Ge3Se4Sn [Pm] by DFT-LDA -> volume 22.8 Å³/atom
NbP [P-6m2] by PET-MAD-S 1.6 (machine-learned potential) -> volume 16.0 Å³/atom
In4GaNSb4 [Cm] by DFT (PBEsol) -> volume 28.4 Å³/atom
MoNb2Se8W [Pmm2] by GFN1-xTB (tight binding) -> volume 18.4 Å³/atom
MnS [P63/mmc], at 10 GPa by PET-OMat-S (machine-learned potential) -> volume 12.5 Å³/atom [experimental value: MnS (F-43m) at ambient pressure: volume 21.95 Å³/atom (diffraction)]
Co3IrSi4 [R3] by DFT (PBE) -> volume 11.6 Å³/atom
γ-N4Sn3, at 3 GPa by PET-MAD-S 1.6+D3(BJ) (machine-learned potential) -> volume 12.9 Å³/atom
Ba3HfO9Pb2 [P4/mmm] by SevenNet-l3i5 (machine-learned potential) -> volume 15.9 Å³/atom
GaPt7 [Fm-3m] by GFN1-xTB (tight binding) -> volume 16.5 Å³/atom
Si7Sn [P-43m] by r2SCAN meta-GGA -> volume 21.7 Å³/atom
Cu3Ru5 [Im-3m] by SevenNet-l3i5 (machine-learned potential) -> volume 13.3 Å³/atom
Cd6S5Se [P3m1] by PET-MAD-S 1.6+D3(BJ) (machine-learned potential) -> volume 25.5 Å³/atom
ZrGe [Fm-3m] by DFT (PBE) -> volume 20.6 Å³/atom
M'-O4TaY by DFT (PBEsol) -> volume 12.1 Å³/atom [experimental value: volume 12.22 Å³/atom (diffraction)]
GaSi3 [Fm-3m] by DFT-LDA -> volume 15.0 Å³/atom
14H-CSi [P3m1] by DFT (PBE) -> volume 10.5 Å³/atom [experimental value: volume 10.35 Å³/atom (diffraction)]
AuPd4 [R-3m] by EAM (force field) -> volume 15.2 Å³/atom
AuO2 [Fmmm], +3% biaxial strain in the (001) plane by rev-vdW-DF2 -> volume 17.1 Å³/atom
Cs2HF [R-3m], +2.4% uniaxial strain along [0001] by DFT-LDA -> volume 27.3 Å³/atom
C5Ir9Ni3 [P-62m] by DFT (PBE) -> volume 11.6 Å³/atom
LiC [Immm] by SCAN -> volume 11.6 Å³/atom [experimental value: volume 11.99 Å³/atom (diffraction)]
wurtzite AsIn [P63mc] by GFN1-xTB (tight binding) -> volume 28.1 Å³/atom [experimental value: AsIn (F-43m): volume 27.79 Å³/atom (diffraction)]
CaF2-type CoSi2 by DFT (PBE) -> volume 12.9 Å³/atom [experimental value: volume 12.87 Å³/atom (diffraction)]
1T-NbTe2 [P-3m1] by PBE+D2 -> volume 26.8 Å³/atom [experimental value: NbTe2 (C2/m): volume 26.20 Å³/atom (diffraction)]
CrGe6La11Ni3 [Cm] by DFT (PBE) -> volume 26.7 Å³/atom
BaH2 [P63/mmc] by SevenNet-l3i5+D3(BJ) (machine-learned potential) -> volume 16.7 Å³/atom [experimental value: BaH2 (Pnma): volume 18.54 Å³/atom (diffraction)]
Li3Co2VO6 [C2/m], -2% uniaxial strain along [010] by SevenNet-l3i5 (machine-learned potential) -> volume 8.7 Å³/atom
Na3ScCl6 [P21/c] by PET-OMAD-S (machine-learned potential) -> volume 23.3 Å³/atom
CrMoO6 [P4mm] by DFT (PBE) (remark: doubtful: it relaxed to a cell whose proportions differ from the given one's by over 8%) -> volume 14.9 Å³/atom
Mn3NNi [P4/mmm] by DFT (PBEsol) -> volume 10.2 Å³/atom [experimental value: Mn3NNi (Pm-3m): volume 11.74 Å³/atom (diffraction)]
NbO4Y [Cmmm] by DFT (PBE) -> volume 13.4 Å³/atom [experimental value: NbO4Y (C2/c): volume 12.36 Å³/atom (diffraction)]
Cl3CsTl [Fm-3m], +1% uniaxial strain along [110] by rSCAN -> volume 34.7 Å³/atom